First-principles data

Formula & Symmetry & System & Method & V/N [Å³/atom] & expt. \\
\hline
BaAgSi & P63/mmc & - & AM05 & 27.0 & - \\
Cd2GeSiAs4 & I-4 & - & SOGGA & 24.1 & - \\
ScGaAl2N4 & P3m1 & - & WC & 11.7 & - \\
VB2 & R-3m & uniaxial strain ∥ [0001]: -0.8% & HSE & 8.1 & unstrained VB2 (P6/mmm): volume = 7.93 Å³/atom (295 K, diffraction) \\